Benchmark for vanadocene (C10H10V)

Volume: experiment: 9.88 Å³/atom (108 K, diffraction) | calculated: r²SCAN+rVV10 9.32 Å³/atom